Calculated properties

Q: What does PBE0 give for Fe substituting for Ga (site 1 of 4) in trigonal InGa4AlP6 (#156) (1 out of 12)?
A: The calculated largest eigenvalue gap in the neighborhood of the Fermi level is 1.557 eV, the calculated energy separation between the highest filled and lowest empty states is 1.557 eV, the total magnetic moment per cell is 5 μB and the highest spin magnetic moment among all atomic sites is 3.742 μB.

Task: estimate the PBEsol+D3(BJ) result for BiSbS3 (P-1).
Answer: calculated largest eigenvalue gap in the neighborhood of the Fermi level 0.402 eV and calculated energy separation between the highest filled and lowest empty states 0.402 eV

Task: estimate the PBEsol+D3(BJ) result for a neutral Te vacancy (site 3 of 4) in a sheet of BiSbSeTe2 (20-atom cell).
Answer: calculated largest eigenvalue gap in the neighborhood of the Fermi level 0.398 eV and calculated energy separation between the highest filled and lowest empty states 0.398 eV

Q: What does PBEsol0 give for a neutral O vacancy (site 4 of 4) in Mg4CdCuO6 (P2/m) (24-atom cell) (remark: doubtful)?
A: The calculated largest eigenvalue gap in the neighborhood of the Fermi level is 0.530 eV, the calculated energy separation between the highest filled and lowest empty states is 0.000 eV, the total magnetic moment per cell is 0.250 μB and the highest spin magnetic moment among all atomic sites is 0.114 μB.

Q: What does GGA-PBE give for a free-standing 2D crystal of Sc2SeTe2?
A: The calculated largest eigenvalue gap in the neighborhood of the Fermi level is 0.375 eV and the calculated energy separation between the highest filled and lowest empty states is 0.375 eV.

Q: What does HSEsol give for α-silicon nitride?
A: The calculated largest eigenvalue gap in the neighborhood of the Fermi level is 6.014 eV and the calculated energy separation between the highest filled and lowest empty states is 6.014 eV.
When it is measured, the optical gap is 5.6 eV (powder, diffuse reflectance edge).

Q: What does HSE06@PBE give for monoclinic Hg3Bi2S2Cl8 (#12)?
A: The calculated largest eigenvalue gap in the neighborhood of the Fermi level is 4.033 eV and the calculated energy separation between the highest filled and lowest empty states is 4.033 eV.
In the lab, it shows a band gap of 3.26 eV (optical measurement).

Q: What does r2SCAN+D3(BJ) give for a neutral O vacancy in ferroelectric LiTaO3 (R3c) (40-atom cell)?
A: The calculated largest eigenvalue gap in the neighborhood of the Fermi level is 3.202 eV and the calculated energy separation between the highest filled and lowest empty states is 0.872 eV.
As measured, undoped LiTaO3 (R3c) has a band gap of 4.71 eV (UV absorption edge).

Task: estimate the HSE06@PBE result for Lu substituting for Ba in rhombohedral ordered Ba0.5Ca0.5F2 (#166) (1 out of 4).
Answer: calculated largest eigenvalue gap in the neighborhood of the Fermi level 6.891 eV, calculated energy separation between the highest filled and lowest empty states 0.652 eV, total magnetic moment per cell 1 μB and highest spin magnetic moment among all atomic sites 0.032 μB

Task: estimate the r2SCAN+rVV10 result for a neutral Cu-on-Al antisite in chalcopyrite CuAlSe2 (I-42d) (32-atom cell) (remark: doubtful: the moment doesn't fit the electron count, so bands are partly filled on this k-mesh).
Answer: calculated largest eigenvalue gap in the neighborhood of the Fermi level 1.422 eV and calculated energy separation between the highest filled and lowest empty states 0.000 eV
Experimentally, undoped CuAlSe2 (chalcopyrite, I-42d) has a band gap of 2.71 eV.

Task: estimate the HSE result for a neutral Si monovacancy in monoclinic ordered Ge0.75Si0.25O2 (#12) (48 atoms/cell).
Answer: calculated largest eigenvalue gap in the neighborhood of the Fermi level 2.679 eV, calculated energy separation between the highest filled and lowest empty states 1.586 eV, total magnetic moment per cell 4 μB and highest spin magnetic moment among all atomic sites 0.717 μB

Task: estimate the HSE result for a neutral Zn vacancy in ZnSiN2 (R3m) (28-atom cell) (remark: doubtful).
Answer: calculated largest eigenvalue gap in the neighborhood of the Fermi level 1.111 eV and total magnetic moment per cell 1.999 μB

Task: estimate the PW91 result for a neutral Ga monovacancy (next to 4 P) in orthorhombic Ga2AlP2Sb (#44) (-2.25% biaxial strain in the (001) plane ({001} in the parent tetragonal cell), 30-atom supercell).
Answer: calculated largest eigenvalue gap in the neighborhood of the Fermi level 0.784 eV and calculated energy separation between the highest filled and lowest empty states 0.000 eV

Task: estimate the LDA result for a neutral S vacancy (site 1 of 3) in Mo2S3Se (P-6m2) (36-atom cell).
Answer: calculated largest eigenvalue gap in the neighborhood of the Fermi level 0.204 eV and calculated energy separation between the highest filled and lowest empty states 0.157 eV
Measurements on Mo2S3Se (alloy, P63/mmc) find an optical gap of 1.79 eV (1 layer, photoluminescence).

Q: What does HSE give for O substituting for F in tetragonal sodium octafluoroprotactinate(V) (#139) (doped with 12.5% oxygen) (remark: doubtful)?
A: The calculated largest eigenvalue gap in the neighborhood of the Fermi level is 3.155 eV.

Q: What does PBE+D3(BJ) give for Ga4Se3S (P3m1) (under +2% of biaxial strain in the (0001) plane)?
A: The calculated largest eigenvalue gap in the neighborhood of the Fermi level is 0.505 eV and the calculated energy separation between the highest filled and lowest empty states is 0.505 eV.

Q: What does GGA-PBE give for Sb substituting for Zr in tetragonal barium zirconate (#140) (1 out of 6)?
A: The calculated largest eigenvalue gap in the neighborhood of the Fermi level is 1.845 eV and the calculated energy separation between the highest filled and lowest empty states is 0.000 eV.
In the lab, undoped BaZrO3 (cubic perovskite, Pm-3m) shows a band gap of 4.74 eV (UV-visible transmittance).

Task: estimate the HSE06@PBE result for MgZn3O4 (Pm).
Answer: calculated largest eigenvalue gap in the neighborhood of the Fermi level 3.113 eV and calculated energy separation between the highest filled and lowest empty states 3.113 eV
In the lab, Mg0.25Zn0.75O (alloy, wurtzite, P63mc) shows a band gap of 3.8 eV (film, 300 K, optical absorption).

Q: What does SCAN give for rhombohedral ordered Ge1.5Si1.5N4 (#146)?
A: The calculated largest eigenvalue gap in the neighborhood of the Fermi level is 3.307 eV and the calculated energy separation between the highest filled and lowest empty states is 3.307 eV.

Q: What does r2SCAN+D3(BJ) give for a neutral Se monovacancy in trigonal ordered HfS1.5Se0.5 (#156) (24 atoms/cell)?
A: The calculated largest eigenvalue gap in the neighborhood of the Fermi level is 1.109 eV and the calculated energy separation between the highest filled and lowest empty states is 0.083 eV.

Q: What does HSE give for trigonal MgZn2Se3 (#156)?
A: The calculated largest eigenvalue gap in the neighborhood of the Fermi level is 2.652 eV and the calculated energy separation between the highest filled and lowest empty states is 2.652 eV.

Q: What does PBE0@PBE give for rhombohedral Cs2CdSe2O6 (#166)?
A: The calculated largest eigenvalue gap in the neighborhood of the Fermi level is 6.127 eV and the calculated energy separation between the highest filled and lowest empty states is 6.127 eV.

Q: What does vdW-DF-cx give for CdI2-type hafnium diselenide (+0.8% biaxial strain in the (0001) plane)?
A: The calculated largest eigenvalue gap in the neighborhood of the Fermi level is 0.247 eV and the calculated energy separation between the highest filled and lowest empty states is 0.247 eV.
As measured, unstrained HfSe2 (P-3m1) has a band gap of 1.1 eV.

Task: estimate the PBE+D3(BJ) result for a neutral Ga vacancy (4-fold site) in inverse spinel MgGa2O4 (Imma) (28-atom cell).
Answer: calculated largest eigenvalue gap in the neighborhood of the Fermi level 2.115 eV and calculated energy separation between the highest filled and lowest empty states 0.000 eV

Task: estimate the GGA-PBEsol result for P substituting for O (site 2 of 6) in β-bismuth tetratitanate (doped with 4.55% phosphorus) (remark: doubtful).
Answer: calculated largest eigenvalue gap in the neighborhood of the Fermi level 0.630 eV
In experiments on undoped Bi2Ti4O11 (monoclinic, C2/c), the optical gap is 3.24 eV (powder, UV-Vis diffuse reflectance).

Q: What does GGA-PBEsol give for Cu substituting for Zn (site 1 of 2) in trigonal ordered Mg0.5Zn0.5O (#156) (1 out of 8)?
A: The calculated largest eigenvalue gap in the neighborhood of the Fermi level is 0.808 eV and the calculated energy separation between the highest filled and lowest empty states is 0.000 eV.
In experiments on Mg0.5Zn0.5O (alloy), the band gap is 4.5 eV (film).

Q: What does revPBE give for W2S3Se (P3m1)?
A: The calculated largest eigenvalue gap in the neighborhood of the Fermi level is 0.974 eV and the calculated energy separation between the highest filled and lowest empty states is 0.974 eV.

Q: What does GGA-PBE give for trigonal ordered In0.25Ga0.75Se0.5S0.5 (#156)?
A: The calculated largest eigenvalue gap in the neighborhood of the Fermi level is 0.856 eV and the calculated energy separation between the highest filled and lowest empty states is 0.856 eV.

Task: estimate the GGA-PBEsol result for a neutral Se monovacancy (next to 4 Cd) in monoclinic ordered Mg0.25Cd0.75Se0.5Te0.5 (#6) (32 atoms/cell).
Answer: calculated largest eigenvalue gap in the neighborhood of the Fermi level 1.123 eV and calculated energy separation between the highest filled and lowest empty states 1.123 eV

Q: What does HSE06@PBE give for CuAu-ordered GaP0.5As0.5?
A: The calculated largest eigenvalue gap in the neighborhood of the Fermi level is 1.849 eV and the calculated energy separation between the highest filled and lowest empty states is 1.849 eV.
Experimentally, GaP0.5As0.5 (alloy, F-43m) has a band gap of 2.0 eV (300 K).

Q: What does HSE06@PBE give for hexagonal ordered W0.75Mo0.25Te2 (#187)?
A: The calculated largest eigenvalue gap in the neighborhood of the Fermi level is 1.128 eV and the calculated energy separation between the highest filled and lowest empty states is 1.128 eV.

Q: What does HSE give for a neutral Re monovacancy in rhombohedral ReAg2Cl6 (#148) (36 atoms/cell) (remark: not the ground state; doubtful)?
A: The calculated largest eigenvalue gap in the neighborhood of the Fermi level is 0.696 eV.